At the LDA+U level, Ca4Hf3O10 [I4/mmm] shows a calculated smallest direct gap of 3.737 eV.
At the HSE06+D3(BJ) level, C₁₀H₁₂O₈ [P1̄, no. 2] (at 4.5 GPa) shows a calculated smallest direct gap of 4.525 eV.
At the HSE06 level, LiAgCrO₄ [I4̄, no. 82] (+3.6% uniaxial strain along [001], other dimensions held) shows a calculated smallest direct gap of 3.416 eV, a median energy of the optical transitions of 7.632 eV, an energy relative to the unstrained cell of 2.992 meV/atom and a uniaxial stress, positive in tension of 2.033 GPa.
At the HSE06 level, Cs₂ScAlF₄Cl₄ [I4/mmm, no. 139] (on the lattice of Rb2ScAlF4Cl4) shows a calculated smallest direct gap of 6.349 eV.
At the HSE06 level, TlAsH₄ [C2, no. 5] shows a calculated smallest direct gap of 2.370 eV.
As measured, unstrained Mg2SnS4 (orthorhombic, Pnma) has a band gap of 2.05 eV (approximate). According to r2SCAN, Mg₂SnS₄ [I4̄2m, no. 121] (+1.2% biaxial strain in the (100) plane) has a calculated smallest direct gap of 2.984 eV.
At the HSE06+D3 level, platinum disulfide [R3̄m, no. 166] (at 8 GPa) shows a calculated smallest direct gap of 1.827 eV.
At the HSE06 level, ordered AlP₀.₅As₀.₅ [Pmn2₁, no. 31] (+2.4% uniaxial strain along [010]) shows a calculated smallest direct gap of 2.394 eV and a hole mass (harmonic mean over directions) of 0.379 m_e.
At the QSGW level, Ca₂ScAsO₆ [Fm3̄m, no. 225] shows a calculated smallest direct gap of 7.678 eV.
At the LDA+U level, CuBiO2 [P63/mmc] shows a calculated smallest direct gap of 1.687 eV.
According to DD-RSH-CAM, Rb₂LiBiF₆ [Fm3̄m, no. 225] has a calculated smallest direct gap of 9.536 eV.
At the vdW-DF-cx level, KLaSn₂O₆ [P4/mmm, no. 123] (-2.4% uniaxial strain along [100]) shows a calculated smallest direct gap of 1.403 eV.
According to r2SCAN, a 2D sheet of WSeTe has a calculated smallest direct gap of 1.421 eV.
At the PBEsol level, CaNb₂S₆ [C2/m, no. 12] shows a calculated smallest direct gap of 0.955 eV.
At the HSE06 level, Cd₂Ge₂Sb₃P [C2, no. 5] (on the lattice of Zn2Ge2Sb3P) shows a calculated smallest direct gap of 0.918 eV.
At the r2SCAN0+SOC level, Ta₄Os₂NiPdSn₄ [I4̄, no. 82] shows a calculated smallest direct gap of 1.950 eV.
At the r2SCAN level, In3Sc2N5 [C2/m] (+1% uniaxial strain along [001]) shows a calculated smallest direct gap of 2.138 eV.
At the PBE0@PBE level, NaBa₂O₆Br [Fm3̄m, no. 225] (on the lattice of NaBa2O6I) shows a calculated smallest direct gap of 3.246 eV.
At the r2SCAN level, Sn₂Pb₆Se₆TeS [Imm2, no. 44] (remark: doubtful: the gap is so narrow that the bands may be crossed or inverted) shows a calculated smallest direct gap of 0.137 eV.
According to GW (G0W0 from HSE06), NaGeP [P63mc] has a calculated smallest direct gap of 2.374 eV.
Experimentally, unstrained SiO2 (P42/mnm) has an optical gap of 8.75 eV (single crystal, 290 K, optical absorption threshold). At the rev-vdW-DF2 level, silica [P2₁/c, no. 14] (-0.75% biaxial strain in the (100) plane) shows a calculated smallest direct gap of 6.305 eV.
According to GW (G0W0 from r2SCAN), In₇GaSe₄S₄ [P3m1, no. 156] (+1.5% biaxial strain in the (0001) plane) has a calculated smallest direct gap of 1.278 eV.
At the B1WC level, TiMo₂S₈ [P3̄m1, no. 164] shows a calculated smallest direct gap of 0.858 eV.
According to HSE06, GaB₂As₃ [P6₃mc, no. 186] (-1% biaxial strain in the (0001) plane) has a calculated smallest direct gap of 1.007 eV.
According to HSE06, ThCu₂As₂ [P3̄m1, no. 164] (on the lattice of ThCu2P2) (remark: doubtful: the gap is so narrow that the bands may be crossed or inverted) has a calculated smallest direct gap of 0.850 eV.
At the HSE06 level, PbBi₂S₄ [Cmcm, no. 63] shows a calculated smallest direct gap of 1.669 eV and a median energy of the optical transitions of 3.634 eV.
As measured, GaP0.5As0.5 (alloy, F-43m) has a smallest direct gap of 2.04 eV (polycrystal, 1e+17 carriers per cm³, 300 K, electroreflectance). According to GW (G0W0 from PBE), CuPt-ordered GaP₀.₅As₀.₅ (at 1 GPa) has a calculated smallest direct gap of 1.893 eV.
At the GW (G0W0 from HSE06) level, CdPb₄S₅ [I4/mmm, no. 139] shows a calculated smallest direct gap of 1.421 eV.
In experiments on unstrained SnS (alpha-SnS, orthorhombic Pnma), the smallest direct gap is 1.39 eV (single crystal, 27 K, spectroscopic ellipsometry). In experiments on unstrained SnS (orthorhombic, Pnma), the hole mass is 0.95 m_e (density-of-states). According to HSE06, beta-tin monosulfide [Cmcm, no. 63] (+2% biaxial strain in the (010) plane, other dimensions held) has a calculated smallest direct gap of 1.305 eV and a hole mass (harmonic mean over directions) of 0.157 m_e.
At the HSE06 level, Cs₂Sr₂AsSb [P4mm, no. 99] shows a calculated smallest direct gap of 1.973 eV and a hole mass (harmonic mean over directions) of 1.067 m_e.
At the HSE06+D3 level, C₁₀H₆F₂N₄ [P1̄, no. 2] shows a calculated smallest direct gap of 2.546 eV.
According to evGW0@PBEsol, ordered Mg₀.₄Zn₀.₆S [Imm2, no. 44] has a calculated smallest direct gap of 3.958 eV.